Simulation summary

As measured, La2O3 (P-3m1) has a band gap of 5.5 eV. At the HSE06+SOC level, A-La2O3 shows a calculated largest spacing between adjacent energy levels near the Fermi level of 5.387 eV and a calculated energy separation between the highest filled and lowest empty states of 5.387 eV. At the rMS-RPBEl level, Ga2PSb (P1, no. 1) shows a calculated largest spacing between adjacent energy levels near the Fermi level of 0.552 eV and a calculated energy separation between the highest filled and lowest empty states of 0.552 eV. According to HISS+SOC, Sb substituting for As (6-fold site) in SrCaZnAs2 (Cmc21) (1 in 12) has a calculated largest spacing between adjacent energy levels near the Fermi level of 1.474 eV and a calculated energy separation between the highest filled and lowest empty states of 1.474 eV. According to BEEF-vdW, Br substituting for S (site 2 of 3) in Sn2GeS3Se3 (P3m1) (1 in 12) has a calculated largest spacing between adjacent energy levels near the Fermi level of 0.284 eV and a calculated energy separation between the highest filled and lowest empty states of 0.000 eV. At the HSE level, Cd substituting for Ga in CuGaSiSe4 (I-4) (1 in 5) shows a calculated largest spacing between adjacent energy levels near the Fermi level of 2.522 eV and a calculated energy separation between the highest filled and lowest empty states of 0.000 eV. When undoped SrHfO3 (cubic perovskite, Pm-3m) is measured, the band gap is 6.1 eV. At the HSE level, a neutral Hf vacancy in SrHfO3 (R-3c) (30-atom cell) (remark: doubtful: the cell's symmetry or starting geometry may have kept it from a lower structure) shows a calculated largest spacing between adjacent energy levels near the Fermi level of 4.327 eV, a calculated energy separation between the highest filled and lowest empty states of 0.000 eV and a largest local spin magnetic moment μ_spin of 0.508 Bohr magnetons. According to r2SCANh, Sb_Ge in Li2MgGeS4 (I-4, no. 82) (1 in 5) has a calculated largest spacing between adjacent energy levels near the Fermi level of 1.870 eV, a calculated energy separation between the highest filled and lowest empty states of 1.106 eV, a net μ_spin per cell of 1 Bohr magnetons and a largest local spin magnetic moment μ_spin of 0.156 Bohr magnetons. According to HSE, B_Ga (next to 4 As) in Ga2Al4As5Sb (R3, no. 146) (1 in 8) has a calculated largest spacing between adjacent energy levels near the Fermi level of 1.371 eV and a calculated energy separation between the highest filled and lowest empty states of 1.371 eV. According to GGA-PBEsol, As_Se (next to 3 Be and 1 Zn) in Be2HgZnSe4 (Cm, no. 8) (4.17% As) has a calculated largest spacing between adjacent energy levels near the Fermi level of 1.032 eV and a calculated energy separation between the highest filled and lowest empty states of 0.000 eV. At the HSE level, a neutral C-on-Si antisite (3-fold site) in GeSi4C5 (C2) (40-atom cell) shows a calculated largest spacing between adjacent energy levels near the Fermi level of 1.615 eV and a calculated energy separation between the highest filled and lowest empty states of 1.615 eV. In experiments on YVO4 (zircon, I41/amd), the band gap is 3.8 eV (single crystal, optical absorption and reflectance). According to GW (G0W0 from r2SCAN), scheelite-type YVO4 has a calculated largest spacing between adjacent energy levels near the Fermi level of 5.009 eV and a calculated energy separation between the highest filled and lowest empty states of 5.009 eV. At the HSE level, RuAsTe (P-1, no. 2) shows a calculated largest spacing between adjacent energy levels near the Fermi level of 1.705 eV and a calculated energy separation between the highest filled and lowest empty states of 1.705 eV. At the PBE0 level, Sn6SiO8 (I-4m2) shows a calculated largest spacing between adjacent energy levels near the Fermi level of 2.888 eV and a calculated energy separation between the highest filled and lowest empty states of 2.888 eV. Experiment gives undoped Ca2SnO4 (Pbam) a band gap of 5.05 eV. According to WC, Bi_Ca in Ca2SnO4 (Pbam, no. 55) (1 in 8) has a calculated largest spacing between adjacent energy levels near the Fermi level of 2.427 eV and a calculated energy separation between the highest filled and lowest empty states of 0.000 eV. At the SCAN+rVV10 level, Bi2S3O12 (C2/c, no. 15) shows a calculated largest spacing between adjacent energy levels near the Fermi level of 4.778 eV and a calculated energy separation between the highest filled and lowest empty states of 4.778 eV. Experiment gives undoped MgMoO4 (C2/m) a band gap of 4.97 eV (single crystal, optical absorption edge). According to MGGAC, Si_Mg in wolframite-type MgMoO4 (12.5% Si) has a calculated largest spacing between adjacent energy levels near the Fermi level of 2.077 eV and a calculated energy separation between the highest filled and lowest empty states of 0.601 eV. At the DD-PBE0 level, Zn_Al (site 2 of 4) in Al2TeSe (P3m1, no. 156) (1 in 16) shows a calculated largest spacing between adjacent energy levels near the Fermi level of 0.942 eV and a calculated energy separation between the highest filled and lowest empty states of 0.000 eV. Measurements on Cd0.75Hg0.25Te (alloy, F-43m) find an optical gap of 1.03 eV (film, electrodeposited, annealed at 300 C, optical absorption). According to HLE17, V_Te^0 (next to 2 Cd and 2 Hg) in Cd3HgTe4 (Pmm2, no. 25) (32-atom cell) has a calculated largest spacing between adjacent energy levels near the Fermi level of 1.175 eV and a calculated energy separation between the highest filled and lowest empty states of 1.175 eV. As measured, undoped KIO3 (P1) has an optical gap of 4.02 eV (single crystal, 298 K, optical absorption edge). According to GGA-PBEsol, a Rb substitutional on K in potassium iodate (R3c, No. 161) (substituted fraction x = 1/6) has a calculated largest spacing between adjacent energy levels near the Fermi level of 2.437 eV and a calculated energy separation between the highest filled and lowest empty states of 2.437 eV. According to rev-vdW-DF2, Ga2Al4AsSb5 (Pmm2, no. 25) has a calculated largest spacing between adjacent energy levels near the Fermi level of 0.524 eV and a calculated energy separation between the highest filled and lowest empty states of 0.524 eV. According to r²SCAN, C_P (site 3 of 4) in Ga2AlP2As (P3m1, no. 156) (1 in 12) has a calculated largest spacing between adjacent energy levels near the Fermi level of 1.593 eV and a calculated energy separation between the highest filled and lowest empty states of 0.000 eV. At the HSE level, Na_Cu in delafossite CuInO2 (R-3m, no. 166) (1 in 13) shows a calculated largest spacing between adjacent energy levels near the Fermi level of 1.732 eV and a calculated energy separation between the highest filled and lowest empty states of 1.732 eV. According to r²SCAN, a neutral Cs vacancy in CsLaIn2Br6 (R3) (40-atom cell) has a calculated largest spacing between adjacent energy levels near the Fermi level of 1.934 eV and a calculated energy separation between the highest filled and lowest empty states of 0.000 eV. Experimentally, undoped Ta2O5 (phase not stated) has a band gap of 4.2 eV (300 K). According to B3PW91, Ir_Ta in Ta2O5 (Cmmm, no. 65) (1 in 8) (remark: doubtful) has a calculated largest spacing between adjacent energy levels near the Fermi level of 1.802 eV. According to HSE, Ga_Al (site 6 of 6) in Al8P7As (Amm2, no. 38) (1 in 16) has a calculated largest spacing between adjacent energy levels near the Fermi level of 2.149 eV and a calculated energy separation between the highest filled and lowest empty states of 2.149 eV. At the HSE level, Cd5ZnSe6 (P3m1, no. 156) shows a calculated largest spacing between adjacent energy levels near the Fermi level of 1.599 eV and a calculated energy separation between the highest filled and lowest empty states of 1.599 eV. At the HSE level, S_Te^0 in In2STe2 (Cm, no. 8) (35-atom cell) shows a calculated largest spacing between adjacent energy levels near the Fermi level of 1.913 eV and a calculated energy separation between the highest filled and lowest empty states of 1.913 eV. According to r²SCAN, Mo_V in SrAgVO4 (P2_1/m, no. 11) (1 in 4) has a calculated largest spacing between adjacent energy levels near the Fermi level of 2.194 eV and a calculated energy separation between the highest filled and lowest empty states of 0.297 eV. At the BLYP level, Hg substituting for Ga (site 2 of 2) in InGa2Al3Sb6 (Cm) (1 in 6) shows a calculated largest spacing between adjacent energy levels near the Fermi level of 0.276 eV and a calculated energy separation between the highest filled and lowest empty states of 0.000 eV. Experimentally, undoped PbSe0.5Te0.5 (alloy, Fm-3m) has a band gap of 0.3 eV (300 K, optical gap). According to HSE, Sb_Te (site 2 of 2) in Pb2SeTe (Imma, no. 74) (12.5% Sb) has a calculated largest spacing between adjacent energy levels near the Fermi level of 0.295 eV and a calculated energy separation between the highest filled and lowest empty states of 0.000 eV. At the TPSSh level, I_Se in NaAlSe2 (C2/c, no. 15) (1 in 16) shows a calculated largest spacing between adjacent energy levels near the Fermi level of 2.280 eV, a calculated energy separation between the highest filled and lowest empty states of 0.711 eV, a net μ_spin per cell of 1 Bohr magnetons and a largest local spin magnetic moment μ_spin of 0.236 Bohr magnetons. At the SCAN0 level, BeCdSe2 (I-42d) shows a calculated largest spacing between adjacent energy levels near the Fermi level of 3.651 eV and a calculated energy separation between the highest filled and lowest empty states of 3.651 eV.